First-principles data

Calculations on NaRuO2F2 (#113) with HSE06 yield a calculated least direct gap of 1.64 eV.
Calculations on RbPaS3 (#140) with HSEsol yield a calculated least direct gap of 2.19 eV and a density of 4.92 g/cm³.
With HSE06, we obtain for Ag2BeF6 (#13) a calculated least direct gap of 3.11 eV.
Calculations on ZnIn2GeN4 (#31) with r2SCAN yield a calculated least direct gap of 0.93 eV.
As measured, LiNiO2 (R-3m) has a band gap of 0.4 eV (powder). As measured, LiNiO2 (layered, R-3m) has a density of 4.7 g/cm³. With HSE06, we obtain for LiNiO2 (I41/a) a calculated least direct gap of 2.68 eV, a density of 4.89 g/cm³ and an energy above competing phases of -11 meV/atom.
With HSE06, we obtain for CaZn3O4 (#8) a calculated least direct gap of 3.03 eV.
Calculations on Zn2V2O7 (#2) with HSE06 yield a calculated least direct gap of 4.16 eV.
With HSE06, we obtain for BaSm2CuO5 (#127) (remark: 4f levels left out) a calculated least direct gap of 3.82 eV.
With HSE06, we obtain for Th3Pt4Sb4 (#215) a calculated least direct gap of 1.21 eV.
Calculations on In2RuMoSe6 (#14) with r²SCAN+rVV10 yield a calculated least direct gap of 0.74 eV.
With r²SCAN+rVV10, we obtain for WO3(N2O4) (P21) a calculated least direct gap of 1.88 eV.
With r2SCAN, we obtain for Ba3YInSb4 (P-43n) a calculated least direct gap of 0.41 eV.
With r²SCANh, we obtain for LiBa2InO4 (I-4) a calculated least direct gap of 4.07 eV, a calculated band gap with spin-orbit coupling of 4.07 eV, a density of 5.72 g/cm³ and an energy above competing phases of 118 meV/atom.
Calculations on Ac2SiO5 (#14) with HSE06 yield a calculated least direct gap of 5.57 eV.
Calculations on Cu5ScO4 (Immm) with r2SCAN yield a calculated least direct gap of 0.97 eV.
Calculations on CaNiIn2O5 (#62) with r²SCAN+U yield a calculated least direct gap of 2.15 eV.
Calculations on NiSc3O6 (#2) with HSE06 yield a calculated least direct gap of 2.48 eV and a density of 4.32 g/cm³.
With HSE06, we obtain for ScTcO4 (#109) a calculated least direct gap of 0.78 eV.
With r²SCAN+U, we obtain for SrLa2MnO6 (#9) a calculated least direct gap of 2.71 eV.
With HSE06, we obtain for Sr2YMn2FeO9 (#165) a calculated least direct gap of 3.23 eV and a density of 5.77 g/cm³.
With HSE06, we obtain for orthorhombic antiperovskite Ba3SiO a calculated least direct gap of 0.67 eV.
Calculations on Ca4HfAs4 (#114) with r2SCAN yield a calculated least direct gap of 1.78 eV.
With r²SCAN+rVV10, we obtain for LaCu3O2(CO3) (#14) a calculated least direct gap of 1.29 eV.
Calculations on Cs6CdBr6Cl2 (#225) with HSE06 yield a calculated least direct gap of 4.61 eV.
Experimentally, MgSe (F-43m) has a band gap of 4.05 eV (zinc blende, 300 K). With HSE06, we obtain for zincblende MgSe a calculated least direct gap of 3.67 eV.
With HSE06, we obtain for TlCu2AsS4 (#121) a calculated least direct gap of 1.71 eV.
With r2SCAN, we obtain for Cr2HfGeSe6 (#43) a calculated least direct gap of 0.79 eV.
In the lab, In0.25Ga0.75N (alloy, P63mc) shows a band gap of 2.55 eV (film, 105 nm, 295 K, optical transmission). Calculations on ordered In0.25Ga0.75N (#31) with HSE06 yield a calculated least direct gap of 2.35 eV.
With HSE06, we obtain for TcTe2O6 (#59) a calculated least direct gap of 2.51 eV.
With r2SCAN, we obtain for Ta2VN5 (#12) a calculated least direct gap of 0.63 eV.
Calculations on FeGaPo2 (#13) with r2SCAN yield a calculated least direct gap of 0.31 eV.
Calculations on BaSr5As3 (#2) with r2SCAN yield a calculated least direct gap of 0.08 eV.